[rev-vdW-DF2] BSb, two-dimensional structure, bilayer, parallel stacking, Sb over B (remark: doubtful): adhesion energy between the two layers = 0.508 J m-2
[DFT (PBE)] Li3PS2Se2 (space group Fmm2), (1+1) SL: harmonic average of the effective mass of holes over crystal directions = 1.198 m₀
[r2SCAN meta-GGA] BaSrTi2O6 (space group P4/mmm), 1 + 1 superlattice (remark: doubtful): harmonic average of the effective mass of holes over crystal directions = 1.180 m₀
[DFT-LDA] MoSeTe, two-dimensional structure, two monolayers stacked with a 180° twist, tellurium above selenium (remark: doubtful): valence band maximum below the vacuum level = 5.74 eV
[DFT (PBEsol)] SScSeTl (space group P21/m), (2+2) SL: avg. distance from Se to its 3 NNs = 2.706 Å, avg. distance from S to its 3 NNs = 2.575 Å
[DFT (PBE)] O3PbZr (space group P4mm): electron effective mass = 0.33 m₀
[PBE+D3(BJ)] Sb2SeTe2, sheet, two layers, parallel, Se over Sb: a-axis length = 4.161 Å, avg. NN distance rNN = 2.948 Å, geometric thickness (center to center of the outermost atoms) = 17.44 Å, centre-to-centre interlayer spacing = 10.16 Å
[EAM (force field)] FeCoPt2Pd2Ni2 (space group Pmmm), 1 + 1 superlattice: bulk modulus B0 = 202 GPa
[MS2] BrClNi, two-dimensional structure, two monolayers stacked with a 180° twist, chlorine above bromine (remark: doubtful): valence band maximum below the vacuum level = 6.08 eV
[GW (G0W0 from PBE)] AlInPSb (space group Pmm2): calculated E_gap = 0.79 eV
[vdW-DF] SSeW, two-dimensional structure: E_form = -0.59 eV/atom
[PET-OMAD-S (machine-learned potential)] AlGa2InP4 (space group P-42m), (1+1) SL: volume = 21.4 Å³ per atom
[DFT (PBEsol)] cubic BaTiO3 (space group Pm-3m): volume = 12.6 Å³ per atom [expt.: volume = 13.61 Å³/atom (diffraction)]
[r2SCAN+D3(BJ)] BrCGa, two-dimensional structure: E_vac − EF = 5.67 eV
[PET-OMAD-S+D3(BJ) (machine-learned potential)] S2Sn, two-dimensional structure, 2L, parallel orientation, S eclipsing S: adhesion energy between the two layers = 0.290 J m-2
[revTPSS] BP, two-dimensional structure, two monolayers stacked with a 180° twist, boron over hollow sites: valence band maximum below the vacuum level = 4.78 eV
[HSE06@PBE] Se2W, two-dimensional structure, two monolayers stacked with a 180° twist, selenium above tungsten: valence band maximum below the vacuum level = 5.21 eV
[PBE+D3(BJ)] SSeTi (space group P3m1), (3+3) SL (remark: doubtful): density of states N(E) averaged over approximately EF ± 0.4 eV = 0.289 states/eV per atom
[HSE06 hybrid DFT] C, sheet, two layers, parallel, C over a hollow (remark: doubtful): E_vac − EF = 4.33 eV
[rev-vdW-DF2] Bi2S3, two-dimensional structure, 2L, parallel orientation, S eclipsing S: calculated lowest direct band-gap energy E_dir = 1.068 eV
[DFT (PBEsol)] Ge2PtTi (space group Pmn21): density of states N(E) averaged over approximately EF ± 0.4 eV = 0.457 states/eV per atom
[LAK] FeNi2Pt (space group Pmm2): net spin moment = 1.33 μB/atom
[PBE+D3] As2BrCa2IMg2 (space group Pmm2), (1+1) SL: volume = 34.9 Å³ per atom
[rev-vdW-DF2] BiGeSbSe4, two-dimensional structure, 2L, θ = 180°, Se aligned over a deeper Se atom: a-axis length = 4.040 Å, avg. NN distance rNN = 2.807 Å, geometric thickness (center to center of the outermost atoms) = 23.90 Å, centre-to-centre interlayer spacing = 13.34 Å